KMoS2 (space group P-1), +1% uniaxial deformation along [100]
functional: PBEsol
calculated smallest direct gap: 0.842 eV

PbSnO3 (space group P4mm)
functional: HSE06
calculated smallest direct gap: 3.833 eV
experiment: PbSnO3 (Fd-3m): band gap 2.8 eV (powder, UV-vis diffuse reflectance)

AuAsSn2O6 (space group Pmm2)
functional: HSE06@PBE
calculated smallest direct gap: 1.561 eV

SiO2 (space group P6322), at 2 GPa
functional: GLLB-SC
calculated smallest direct gap: 9.938 eV
experiment: SiO2 (P42/mnm) at ambient pressure: optical gap 8.75 eV (single crystal, 290 K, optical absorption threshold)